Computed values

Compound & Symmetry & Case & Method & Remark & Result & lab value \\
\hline
tetragonal Cs$_{2}$ZnGeSe$_{4}$ & P4/nbm & - & GGA-PBEsol & - & hole mass (harmonic mean over directions) 0.615 m_e & - \\
Cu2SnBi & P-3m1 & P-3m1 order with 25% unlike pairs & N12 & - & density of states within about 0.4 eV of the Fermi level 0.371 states/eV per atom & - \\
monoclinic BaMgAg$_{2}$Au$_{3}$ & C2 & - & GGA-PBEsol & - & bulk modulus 81 GPa & - \\
Sr2SeI2 & R-3m & - & AFQMC & - & cohesive energy 3.867 eV/atom & - \\
monoclinic Sc$_{2}$In$_{2}$P$_{3}$F$_{3}$ & C2 & [010] axis strained uniaxially by +3% & GW (G0W0 from PBE) & - & calculated band gap 1.29 eV & - \\
TaS2 & R-3m & at 1 GPa & r2SCAN+D3(BJ) & - & volume 19.1 Å³ per atom & TaS2 (Fmm2) at ambient pressure: volume 35.06 Å³/atom (diffraction) \\
tetragonal Sr$_{5}$Pd & P4/mmm & - & SevenNet-0 (machine-learned potential) & - & formation energy -0.19 eV per atom & - \\
monoclinic Zr$_{2}$W$_{2}$N$_{3}$ & C2/m & +1.6% [100] uniaxial strain, lateral dimensions fixed & BLYP & - & calculated band gap 0.00 eV & - \\
Fe3Cu & Pm-3m & - & GGA-PBEsol & - & magnetic moment 1.52 μB per atom & - \\
TaMoCo3Ni3 & Amm2 & - & PET-OMat-S (machine-learned potential) & - & formation energy -0.18 eV per atom & - \\
Fe2Ir5Si & Pbam & - & GGA-PBEsol & not the ground state & magnetic moment 0.83 μB per atom & - \\
UCuAs2 & P4/nmm & - & HSE & doubtful: it includes the strain energy of another functional's geometry & formation energy -0.85 eV per atom & - \\
C4H10N12O8 & C2/c & - & r2SCAN+D3(BJ) & - & lattice constant a 26.52 Å; lattice constant b 4.638 Å; lattice constant c 10.87 Å; density 1.761 g/cm³; mean distance to the nearest neighbour 1.171 Å; β of the conventional cell 92.00 ° & - \\
Ta2W3Ni & C2 & at 8 GPa & HSE12s & - & density of states within about 0.2 eV of the Fermi level 0.755 states/eV per atom & - \\
SnS & Pm-3m & - & r²SCAN & - & volume 22.2 Å³ per atom & SnS (Pnma): volume 24.19 Å³/atom (diffraction) \\
monoclinic C$_{8}$H$_{18}$N$_{2}$O$_{4}$ & C2/m & under 1.5 GPa & HSE06+D3(BJ) & - & calculated smallest direct gap 6.888 eV & - \\
tetragonal Rh$_{8}$Ge & I4/mmm & - & r²SCAN & - & formation energy -0.06 eV per atom & - \\
orthorhombic InCuGeS$_{3}$ & Ama2 & - & HSE & - & calculated band gap 1.61 eV & - \\
trigonal InAl$_{2}$ & P-3m1 & under biaxial strain of -3% in the (0001) plane & r²SCAN & - & lowest optical phonon at the zone centre (negative if imaginary) 39.76 cm⁻¹ & - \\
orthorhombic VPdAu & Pmmm & - & GGA-PBEsol & - & volume 14.6 Å³ per atom & - \\
hexagonal V$_{2}$Se$_{3}$Te & P-6m2 & - & rev-vdW-DF2 & - & magnetic moment 0.29 μB per atom & - \\
orthorhombic Hg$_{2}$ZnSSe$_{2}$ & Cmc2$_{1}$ & - & PET-MAD-S 1.6 (machine-learned potential) & - & lowest optical phonon at the zone centre (negative if imaginary) 23.78 cm⁻¹ & - \\
orthorhombic CsPo & Pbam & +3% (001) biaxial strain, out-of-plane dimension fixed & DD-r2SCANH & - & calculated smallest direct gap 1.728 eV & - \\
ErMg$_{3}$Te$_{4}$ & #65 & - & PET-OMat-S (machine-learned potential) & - & shear modulus (Hill average) 21.27 GPa; Young's modulus (Hill average) 54.78 GPa; Poisson's ratio (Hill average) 0.287; longitudinal speed of sound in a polycrystal 3.566 km/s; transverse speed of sound in a polycrystal 1.948 km/s; elastic Debye temperature 213.5 K & - \\
trigonal MnFe$_{2}$Co$_{4}$Pt$_{2}$ & P3m1 & - & HISS & doubtful: the cells may be in different spin or electronic states, so their differences needn't come from the stated change & magnetic moment 2.04 μB per atom & - \\
monoclinic Y$_{3}$Sc$_{3}$Ta$_{2}$O$_{14}$ & C2 & - & GGA-PBEsol & - & electron effective mass 1.30 electron masses & - \\
hexagonal PtCu$_{4}$In & P-6m2 & - & GGA-PBEsol & - & density of states within about 0.2 eV of the Fermi level 0.374 states/eV per atom & - \\
tetragonal RuNiAl$_{2}$ & P4/mmm & under biaxial strain of +3% in the (100) plane & v2-sregTM & - & density of states within about 0.2 eV of the Fermi level 0.236 states/eV per atom; mean Fermi velocity 6.055 10⁵ m/s & - \\
cubic Pb$_{3}$GeO & Pm-3m & lattice fixed to that of Pb$_{3}$SiO & DFT-LDA & - & density of states within about 0.2 eV of the Fermi level 0.226 states/eV per atom & - \\
Cu3Pd3C2 & R32 & - & PET-OMat-S (machine-learned potential) & - & formation energy 0.34 eV per atom & - \\
orthorhombic YGeSi & Cmcm & - & r²SCAN & - & elastic Debye temperature 391.0 K & - \\
rhombohedral Ga$_{7}$As$_{6}$Sb & R3m & - & HSE & - & calculated smallest direct gap 0.445 eV & - \\